Computed values

| Compound | Symmetry | Case | Functional | Remark | Result | measured |
|---|---|---|---|---|---|---|
| Au2Ag7Ga2 | C2/m | (010) surface, 4.0 Å film | DFT (r2SCAN) | - | average nearest-neighbor distance ⟨dNN⟩ 2.605 angstrom; geometric slab thickness excluding atomic radii 3.161 angstrom; separation of the closest pair of atoms 2.513 angstrom | - |
| YSc₂Al₂N₅ | C2/m, monoclinic | - | PET-MAD-S 1.6+D3(BJ) (machine-learned potential) | - | atomic volume 10.7 A^3/atom | - |
| Nb₄Cr₄CN₃ | Amm2, orthorhombic | - | OFR2 | - | density of states within about 0.4 eV of the Fermi energy 0.410 states/eV per atom | - |
| Mg₂Al₂S₂Se₃ | - | Al_Mg⁰ in a sheet, vs. pure elements, 36 atoms/cell | DFT-PBEsol | - | E_form 1.73 eV | - |
| CoNi₃ | R3̄m, rhombohedral | - | DFT (r2SCAN) | - | density of states within about 0.4 eV of the Fermi energy 1.022 states/eV per atom; near-EF spin polarization -72.97 %; max. atomic spin moment ms 1.944 Bohr magnetons | CoNi3 (Fm-3m): ordered moment 1.9 μB (for Co, neutron diffraction) |
| Pt₂Si (diplatinum silicide) | I4/mmm, tetragonal | Rh_Si, 1-in-8 replacement | DFT (r2SCAN) | doubtful | substitutional energy 3.83 eV | - |
| TiPt₃Te₈ | P3̄m1, trigonal | - | rVV10 | - | density of states within about 0.4 eV of the Fermi energy 0.549 states/eV per atom | - |
| CsSrSb | P4/nmm, tetragonal | - | optB88-vdW | - | incompressibility 17 GPa | - |
| CoPdO₃ | R3̄, rhombohedral | - | PBEsol+DMFT | - | largest paramagnetic-state d-shell local moment at long times 0.513 Bohr magnetons; largest equal-time local magnetic moment of any d shell 1.364 Bohr magnetons | - |
| LaRhSiN | P4/nmm, tetragonal | Vac_La⁰, 32-atom simulation cell | r2SCAN+D3(BJ)-ATM | - | density of states within about 0.4 eV of the Fermi energy 0.322 states/eV per atom | - |
| Hf₂Ru₆B | Fm3̄m, cubic | Cl_B, 1-in-4 replacement | optB86b-vdW | - | density of states within about 0.4 eV of the Fermi energy 0.986 states/eV per atom | - |
| LaIrGe | P2₁3, cubic | (001)-oriented surface, thickness t = 9.7 Å | DFT-PBEsol | - | work function φ 3.55 eV | - |
| Ta₅W₄ | I4/mmm, tetragonal | - | hybrid DFT (HSE06) | - | density of states within about 0.2 eV of the Fermi energy 0.662 states/eV per atom | - |
| V₂Ni₃ | Cmcm, orthorhombic | (001)-oriented surface, thickness t = 8.2 Å | hybrid DFT (HSE06) | doubtful: it includes the strain energy of another functional's geometry | γ_surf 2.30 J/m2 | - |
| TaSn₂SSe₅ | P3m1, trigonal | S_Se⁰ (site 5 of 5), 36-atom simulation cell | HSE06+D3(BJ) | - | density of states within about 0.4 eV of the Fermi energy 0.199 states/eV per atom | - |
| Pd₅Se₄ | P2₁/c, monoclinic | P_Se (site 1 of 2), 1-in-16 replacement | hybrid DFT (HSE06) | doubtful: it includes the strain energy of another functional's geometry | substitutional energy 0.28 eV | - |
| Hf₂Ni₃CuAl₂ | P3m1, trigonal | - | DFT-PBEsol | - | single-crystal elastic constant C33 280.5 GPa; single-crystal elastic constant C44 73.02 GPa; Hill-averaged Poisson ratio 0.286; longitudinal sound speed in the polycrystalline material 5.355 km/s; transverse elastic wave velocity in the polycrystal 2.932 km/s; Debye characteristic temperature from elastic data 401.7 K | - |
| Mg3Cd2ZnSe6 | P3m1 | neutral Cd vacancy (site 2 of 2), 48-atom cell | r2SCAN+D3(BJ)-ATM | doubtful: the moment doesn't fit the electron count, so bands are partly filled on this k-mesh | total magnetic moment per cell 0.982 Bohr magnetons; max. atomic spin moment ms 0.240 Bohr magnetons | - |
| pyrite-type rhodium(IV) oxide | - | (001)-oriented surface, thickness t = 14.4 Å | hybrid DFT (HSE06) | - | computed band gap 0.00 eV | - |
| CdSn₂O₂Br₂ | C2/m, monoclinic | 2D sheet, 2L | r2SCAN-L | - | computed band gap 2.36 eV | - |
| Hf₃TaNb₂C₆ | C2/m, monoclinic | - | HSE12s | - | computed band gap 0.00 eV | - |
| TaIr₃ | R3̄m, rhombohedral | - | DFT-PBEsol | - | atomic volume 14.6 A^3/atom | TaIr3 (Pm-3m): volume 14.70 Å³/atom (diffraction) |
| β-germanium(IV) nitride | P6₃/m, hexagonal | - | hybrid DFT (HSE06) | - | computed direct band gap 3.848 eV | - |
| ordered Sn₀.₃₇₅Si₀.₆₂₅ | I4̄2m, tetragonal | Sb_Sn (site 2 of 2), 1-in-15 replacement | DFT (r2SCAN) | - | lattice parameter along the a axis 5.891 angstrom; cell parameter along the c axis 11.66 angstrom; doped-site bond distance d_avg, averaged over the 4 nearest neighbours 2.660 angstrom; ΔV_atom/V_atom 0.346 % | - |
| Hf₂Nb₂CN₃ | P2/m, monoclinic | (110)-oriented surface, thickness t = 8.0 Å | DFT-PBEsol | - | work function φ 3.65 eV | - |
| CaSbSe₂F | P4/nmm, tetragonal | - | r2SCAN+D3(BJ) | - | lattice parameter along the a axis 3.968 angstrom; cell parameter along the c axis 14.14 angstrom; volumetric mass density 5.052 g/cm3; average nearest-neighbor distance ⟨dNN⟩ 2.532 angstrom; mean separation ⟨d⟩ between antimony and its 5 closest neighbors 2.777 angstrom | - |
| Fe₂Pd₂Ni₃Pt₃ | P1, triclinic | - | DFT (LDA) | doubtful: it includes the strain energy of another functional's geometry | E_f -0.06 eV per atom | - |
| Ca₂IrGaO₆ | C2/m, monoclinic | Si_Ga, 1-in-4 replacement | hybrid DFT (HSE06) | - | substitutional energy -2.52 eV | - |
| Ga8Te3Se5 | - | sheet | hybrid DFT (HSE06) | doubtful | CBM depth below vacuum 3.77 eV | - |
| CdZn₄S₂Se₃ | R3m, rhombohedral | (112̄0)-oriented surface, thickness t = 6.0 Å | r2SCAN+SOC | doubtful: it includes the strain energy of another functional's geometry | γ_surf 0.46 J/m2 | - |
| Cs₂ThH₂S₄ | P1̄, triclinic | - | DFT-PBEsol | - | harmonic average of the effective mass of holes over crystal directions 1.007 m₀; shear modulus (VRH average) 10.09 GPa; E_Hill 26.22 GPa; Hill-averaged Poisson ratio 0.299; longitudinal sound speed in the polycrystalline material 2.897 km/s | - |
| SrPdAgSi₂ | I4̄m2, tetragonal | (100)-oriented surface, thickness t = 8.7 Å | hybrid DFT (HSE06) | - | work function φ 3.71 eV | - |